formula, symmetry, system, theory, remark, volume [Å³ per atom], measured
AgPS, Pnma, -, HSE06, -, 21.0, -
rocksalt tantalum monocarbide, Fm-3m, -1% (110) biaxial strain, MS-PBEl, -, 10.9, unstrained TaC (Fm-3m): volume 11.04 Å³/atom (diffraction)
HgNa2Te, Fm-3m, -, rMS-RPBEl, -, 29.4, -
Mg2GeSiAs4, I-42m, -, HSE06, -, 24.0, -
InAg5, P-62m, -, HSEsol, -, 17.5, -
Zn5S4Te, P3m1, uniaxial [1-100] strain of -1%, Stillinger-Weber (force field), -, 21.7, -
CoSn2 (cobalt distannide), I4/mcm, uniaxial [110] strain of -3%, SG4, -, 17.4, unstrained CoSn2 (I4/mcm): volume 18.42 Å³/atom (diffraction)
Zn4MgSSe4, R3m, -, vdW-DF2, -, 25.2, -
MgTe (magnesium telluride), R3m, -, r2SCAN, -, 33.7, MgTe (P63mc): volume 32.42 Å³/atom (diffraction)
TiB2 (titanium diboride), I4_1/amd, -, MACE-MPA-0 (machine-learned potential), -, 8.4, TiB2 (P6/mmm): volume 8.55 Å³/atom (diffraction)
TlAg2PBr6, R-3, -, optPBE-vdW, -, 31.9, -
In6NP2As3, P3m1, -, optPBE-vdW, -, 26.5, -
LuTeCl, P4/nmm, -, PBEsol+U, -, 23.4, -
SrZnO2 (strontium zinc oxide), P3_121, -, rigid-ion Morse (force field), -, 15.5, SrZnO2 (Pnma): volume 13.90 Å³/atom (diffraction)
AlPtLi2, F-43m, -, PET-OMat-S (machine-learned potential), -, 13.8, volume 13.47 Å³/atom (diffraction)
Ga4SbAs3, P-43m, -, LC-ωPBE, -, 22.9, -
Al2AsSb, R3m, -, r2SCAN, -, 26.1, -
Pt2CuAl3, P4/mmm, -, PET-MAD-S 1.6 (machine-learned potential), -, 14.1, -
AlGaP2, P-4m2, at a pressure of 1.5 GPa, GFN1-xTB (tight binding), -, 21.4, -
GdGaO3 (gadolinium orthogallate), C2/m, -, PBEsol, -, 12.6, -
CdInAs2, P2/m, -, PBEsol, -, 23.2, -
Zn4Hg3CdTe8, P3m1, -, r2SCAN, -, 31.9, -
BaS2 (barium disulfide), Immm, -, r2SCAN+D3(BJ), -, 30.4, BaS2 (C2/c): volume 29.04 Å³/atom (diffraction)
LiZnPO4, I-4, -, r2SCAN, -, 11.8, LiZnPO4 (Cc): volume 12.02 Å³/atom (diffraction)
CdZn3Se4, R3m, +1.2% biaxial strain in the (11-20) plane, HSE06, -, 24.9, -
Sn2Ti3S5Se5, P3m1, at a pressure of 6 GPa, rVV10, -, 20.3, -
Ti2RuMoN4, P-6m2, -, PBEsol, -, 9.6, -
SiW, P4/nmm, -, PET-OMat-S (machine-learned potential), -, 14.2, -
SnPb3Se3Te, R3m, -, r2SCAN+rVV10, -, 29.7, -
SiS2 (silicon disulfide), Pna2_1, -0.75% (001) biaxial strain, HISS, -, 21.6, unstrained SiS2 (I-42d): volume 21.34 Å³/atom (diffraction)
CsPbBiBr6, P312, -, LDA, doubtful: it relaxed to a cell whose proportions differ from the given one's by over 8%, 38.9, -
AuLaCa2Ba, P4/mmm, -, MACE-MPA-0 (machine-learned potential), -, 41.3, -